DFT results

When orthorhombic Ca2PdSi in Amm2 is calculated with LDA+SOC (remark: doubtful: it includes the strain energy of another functional's geometry), the formation energy is -0.64 eV per atom.
We ran LDA on tetragonal ordered In0.8Al0.2N in I-4m2 and found that its volume is 14.0 Å³ per atom.
When tetragonal AuK5O2S in P4/mmm is calculated with MACE-MPA-0+D3(BJ) (machine-learned potential), the shear modulus (Hill average) is 10.98 GPa, the Young's modulus (Hill average) is 29.10 GPa, the elastic constant C11 is 50.90 GPa, the elastic constant C12 is 7.89 GPa, the elastic constant C13 is 15.06 GPa and the elastic constant C33 is 79.92 GPa.
We ran rVV10 on monoclinic Al2BrClS2 in Cm (+1.2% (010) biaxial strain) (remark: without LO-TO splitting) and found that its highest zone-center phonon is 534 cm⁻¹.
When Sr2AlNbO6 in Fm-3m (+2% biaxial strain in the (111) plane) is calculated with PBEsol, the calculated band gap is 2.86 eV.
When tetragonal NaScTe2 in P-42_1m is calculated with PET-OMAD-S (machine-learned potential) (remark: without LO-TO splitting), the highest zone-center phonon is 260 cm⁻¹.
We ran PBEsol+D3(BJ)+SOC on rhombohedral Al3SnSr2 in R-3m and found that its calculated band gap is 0.00 eV.
When Sr2ScO3Cl in P4/nmm (+3% uniaxial strain along [110], other dimensions held) is calculated with r2SCAN (remark: without LO-TO splitting), the highest zone-center phonon is 659 cm⁻¹.
When orthorhombic Ge2Si2TaTi in Amm2 is calculated with PBEsol (remark: without LO-TO splitting), the highest zone-center phonon is 308 cm⁻¹.
We ran TM on HfPdCuSn in F-43m and found that its formation energy is -0.50 eV per atom.
We ran HSEsol on V2TeSe3 in P-3m1 and found that its density of states within about 0.4 eV of the Fermi level is 0.227 states/eV per atom, its spin polarisation near the Fermi level is 42.98 % and its largest spin moment on one atom is 1.533 μB.
We ran r2SCAN on trigonal Be2CdTe6Zn3 in P3m1 and found that its static dielectric constant is 9.9.
We ran r2SCAN on chalcopyrite cadmium tin arsenide (-0.5% (100) biaxial strain) and found that its energy relative to the unstrained cell is 0.319 meV/atom and its mean in-plane stress, positive in tension is -0.361 GPa.
We ran r2SCAN on rhombohedral Al6Nb3Ni2W in R3m and found that its volume is 14.5 Å³ per atom.
We ran r²SCAN+rVV10 on tetragonal AlCu2Ta in P4/mmm (at the lattice parameters of TaRh2Al) (remark: doubtful) and found that its mean Fermi velocity is 6.371 10⁵ m/s.
When monoclinic AcLuNa2Se4 in P2/m is calculated with rMS-RPBEl, the calculated smallest direct gap is 2.450 eV.
We ran r²SCAN+SOC on hexagonal ZrO in P-62m and found that its density of states within about 0.2 eV of the Fermi level is 0.029 states/eV per atom.
We ran r²SCAN+SOC on orthorhombic CN3Ti4 in Pmmm and found that its volume is 9.6 Å³ per atom.
When orthorhombic barium disilicide (+1.6% (010) biaxial strain) is calculated with HSE06, the calculated smallest direct gap is 1.551 eV. In experiments on BaSi2 (Pnma), the smallest direct gap is 1.39 eV (film, 500 nm, 295 K, direct absorption edge from photocurrent spectrum).
We ran PBEsol on trigonal InO8W2Y in P-3m1 and found that its elastic Debye temperature is 194.5 K.
We ran r2SCAN on zincblende magnesium selenide in F-43m and found that its volume is 26.2 Å³ per atom.
We ran PET-OMat-S (machine-learned potential) on hexagonal BaSnTe in P-6m2 and found that its elastic constant C44 is 10.37 GPa, its Poisson's ratio (Hill average) is 0.370, its longitudinal speed of sound in a polycrystal is 2.575 km/s, its transverse speed of sound in a polycrystal is 1.169 km/s and its elastic Debye temperature is 117.9 K.
When TiRh3 in Pm-3m (+3% uniaxial strain along [001], other dimensions held) is calculated with r2SCAN, the lowest optical phonon at the zone centre (negative if imaginary) is 149.9 cm⁻¹.
When KNa2SbO4 in I-42m is calculated with TASK (remark: doubtful), the hole mass (harmonic mean over directions) is 5.292 m_e.